Computed values

crystal & symmetry & system & functional & result & lab value \\
\hline
CrP & No. 194 & - & LDA & V/N 11.7 Å^3/atom & CrP (Pnma): volume = 12.47 Å³/atom (diffraction) \\
W$_2$NaS$_4$ & No. 10 & - & MACE-MPA-0 (machine-learned potential) & G$_{Hill}$ 31.77 GPa; Young's modulus E in the Hill approximation 75.61 GPa; polycrystalline Poisson's ratio ν (Hill average) 0.190; longitudinal acoustic velocity (polycrystalline average) 3.587 km/s; transverse sound velocity v$_t$ of the polycrystalline aggregate 2.219 km/s; elastic-constant Debye temperature T$_D$ 272.6 K & - \\
LaZnPO & P4/nmm & - & PW91 & V/N 18.4 Å^3/atom & - \\
wurtzite GaAs & - & - & PET-OMAD-S (machine-learned potential) & V/N 22.7 Å^3/atom & GaAs (F-43m): volume = 22.59 Å³/atom (diffraction) \\
NiCo$_5$Ti$_4$ & No. 123 & - & GGA-PBEsol & near-E$_F$ spin polarization -10.84 % & - \\
AlInYN$_3$ & No. 156 & ε$_{biax}$ = -3% in the (0001) plane, all other strains zero & GW (G₀W₀@PBE) & theoretical band gap E$_g$ 2.17 eV & - \\
MgBaLi$_2$P$_2$O$_8$ & No. 147 & - & GGA-PBE & theoretical band gap E$_g$ 5.69 eV & - \\
Ni$_2$CoSi$_6$ & No. 71 & under biaxial strain of +0.75% in the (001) plane & GFN1-xTB (tight binding) & strain energy per atom 0.915 meV atom⁻¹; mean in-plane stress (negative in compression) 1.030 GPa & - \\
Fe$_2$LaSrO$_6$ & No. 123 & - & MACE-MPA-0 (machine-learned potential) & V/N 12.2 Å^3/atom & - \\
LiCuO4 & Amm2 & - & GGA-PBE & formation enthalpy -0.20 eV per atom & - \\
Hf$_2$GeSiO$_8$ & No. 82 & uniaxial [100] strain of +1.5% & GGA-PBEsol & hole eff. mass (directional harmonic avg.) 1.354 m_0; strain energy per atom 2.065 meV atom⁻¹; uniaxial stress σ (positive in tension) 4.659 GPa & - \\
WRuCN & No. 187 & at 9 gigapascals & GGA-PBEsol & V/N 9.8 Å^3/atom & - \\